Computed values

According to r2SCAN, HfTiO4 in P21 (remark: doubtful: it includes the strain energy of another functional's geometry) has a ΔE_f of -3.58 eV per atom. As measured, HfTiO4 (orthorhombic alpha-PbO2 type, disordered, Pbcn) has a formation enthalpy of -2034 kJ/mol (powder, 298 K, oxide-melt solution calorimetry with tabulated oxide enthalpies). At the PBE level, rhombohedral ordered Hg0.5Zn0.5Te in R3m, No. 160 shows a ΔE_f of -0.30 eV per atom. According to PBEsol, a sheet of MoReS4 has a ΔE_f of -0.65 eV per atom. At the PBEsol level, tetragonal Al5CdCu3Mn3 in P4mm, No. 99 shows a ΔE_f of -0.17 eV per atom. According to RPBE, orthorhombic ordered Nb0.5Ta0.5 in Cmmm, No. 65 (remark: doubtful: it includes the strain energy of another functional's geometry) has a ΔE_f of 0.04 eV per atom. At the PBE level, stishovite (O2Si) (remark: doubtful: it includes the strain energy of another functional's geometry) shows a ΔE_f of -2.58 eV per atom. As measured, it has a formation enthalpy of -874.4 kJ/mol (stishovite, 298 K). At the LDA level, wurtzite ZnSe in P63mc shows a ΔE_f of -0.67 eV per atom. Experimentally, ZnSe (zincblende, F-43m) has a formation enthalpy of -163.2 kJ/mol (300 K). According to rVV10, HfWV2O8 in P2 (remark: doubtful: it includes the strain energy of another functional's geometry) has a ΔE_f of -2.68 eV per atom. According to PBEsol, TiMoNi2Si2 in Pmc21 has a ΔE_f of -0.74 eV per atom. At the r2SCAN level, In3V3N8 in P-6 shows a ΔE_f of -0.38 eV per atom. According to PBEsol, cubic FeMo4Se8 in F-43m, No. 216 has a ΔE_f of -0.49 eV per atom. According to PBE+D3(BJ), trigonal B2H8Mg in P-3m1, No. 164 has a ΔE_f of -0.12 eV per atom. At the LDA level, monoclinic MoTaTe4 in Pm, No. 6 (remark: doubtful: it includes the strain energy of another functional's geometry) shows a ΔE_f of -0.31 eV per atom. At the PBEsol level, trigonal ordered Fe3Sn0.5Si1.5Pb in P3m1, No. 156 shows a ΔE_f of -0.04 eV per atom. At the LDA level, monoclinic ordered Cd0.5Zn0.5S0.2Te0.8 in Cm, No. 8 (remark: doubtful: it includes the strain energy of another functional's geometry) shows a ΔE_f of -0.42 eV per atom. According to LDA, orthorhombic Au2Cl3P3Ta2 in Amm2, No. 38 (remark: doubtful: it includes the strain energy of another functional's geometry) has a ΔE_f of -0.49 eV per atom.